1. ordered Hg$_{0.5}$Cd$_{0.5}$Se$_{0.5}$Te$_{0.5}$ (space group R3m): Stillinger-Weber (force field) bulk modulus K 47 GPa
2. NbCl$_2$Br$_2$ (space group Cm): PBE+D3(BJ) bulk modulus K 17 GPa
3. zinc-blende InP: DFT (PBE) bulk modulus K 59 GPa [observed: bulk modulus 72.7 GPa]
4. calcium silicide Ca$_2$Si (space group Fm$\bar{3}$m): DFT (PBE) bulk modulus K 37 GPa
5. barium lead tin oxide BaPbSn$_2$O$_6$ (space group P4/mmm): DFT (PBE) bulk modulus K 139 GPa
6. Fe5Ni (space group P-6m2): PET-OMat-S (machine-learned potential) bulk modulus K 131 GPa
7. indium yttrium aluminum nitride In$_2$YAlN$_4$ (space group Cm): DFT (PBE) bulk modulus K 128 GPa
8. ordered In$_{0.25}$Ga$_{0.75}$Se (space group P3m1): PBE+D3(BJ) bulk modulus K 30 GPa
9. TaV$_5$CN$_5$ (space group P3m1): PET-OMAD-S (machine-learned potential) bulk modulus K 289 GPa
10. ordered Ga$_{0.75}$Al$_{0.25}$Te$_{0.125}$Se$_{0.875}$ (space group P3m1): SevenNet-l3i5+D3(BJ) (machine-learned potential) bulk modulus K 27 GPa
11. cubic PbTiO3 (space group Pm-3m): DFT (PBE) bulk modulus K 173 GPa [observed: PbTiO3 (tetragonal perovskite, P4mm): bulk modulus 85.7 GPa (X-ray diffraction)]
12. SnPtS$_2$Se$_2$ (space group Imm2): DFT (PBE) bulk modulus K 38 GPa
13. Ba2ZrPbO6 (space group P4/mmm): MACE-MPA-0 (machine-learned potential) bulk modulus K 119 GPa
14. w-BN (space group P63mc): PW91 bulk modulus K 375 GPa [observed: bulk modulus 375 GPa (wurtzite)]
15. yttrium aluminum nitride YAlN$_2$ (space group P3m1): PET-OMat-S (machine-learned potential) bulk modulus K 129 GPa
16. scandium gold cadmium germanide Sc$_2$AuCdGe$_2$ (space group Pmm2): MACE-MPA-0 (machine-learned potential) bulk modulus K 85 GPa
17. CdInS$_2$Br (space group C2/m): PET-OMAD-S (machine-learned potential) bulk modulus K 39 GPa
18. ordered Cd$_{0.25}$Hg$_{0.25}$Zn$_{0.5}$Se (space group P3m1): Stillinger-Weber (force field) bulk modulus K 60 GPa
19. GeZrN2 (space group R-3m): optB88-vdW bulk modulus K 154 GPa
20. ordered Sc$_{0.4}$Al$_{0.2}$Ga$_{0.4}$N (space group R3m): PET-OMat-S (machine-learned potential) bulk modulus K 200 GPa
21. Ni$_7$Ge$_2$Si$_2$ (space group P3m1): SevenNet-l3i5 (machine-learned potential) bulk modulus K 179 GPa
22. MnPtPdNi (space group Pmmm): PET-OMat-S (machine-learned potential) bulk modulus K 155 GPa
23. TiWCP (space group R3m): PET-MAD-S 1.6 (machine-learned potential) bulk modulus K 210 GPa
24. Sb (space group Pm-3m), started as R-3m: vdW-DF bulk modulus K 45 GPa [observed: Sb (trigonal, R-3m): bulk modulus 38.7 GPa (single crystal, 298 K, Reuss value from single-crystal elastic constants)]
25. scandium indium oxide ScInO$_3$ (space group R32), R32 chemical order, 88% hetero-pairs: DFT (PBEsol) bulk modulus K 176 GPa
26. fcc Pd: AM05 bulk modulus K 204 GPa [observed: bulk modulus 181 GPa]
27. NbSiC2 (space group P63mc): MACE-MPA-0 (machine-learned potential) bulk modulus K 162 GPa
28. Al2AsSb (space group P3m1): PET-MAD-S 1.6 (machine-learned potential) bulk modulus K 59 GPa
29. SrCa2Ni3O6 (space group Cmmm): MACE-MPA-0 (machine-learned potential) bulk modulus K 84 GPa
30. strontium hafnium lead oxide Sr$_2$HfPbO$_6$ (space group Fm$\bar{3}$m): DFT (PBEsol) bulk modulus K 150 GPa
31. cubic GeTe (space group Fm$\bar{3}$m): rVV10 bulk modulus K 47 GPa [observed: GeTe (R3m): bulk modulus 36.7 GPa (resonant ultrasound spectroscopy at room temperature)]
32. LuTi$_2$S$_4$I (space group P4/mmm): SevenNet-l3i5 (machine-learned potential) bulk modulus K 57 GPa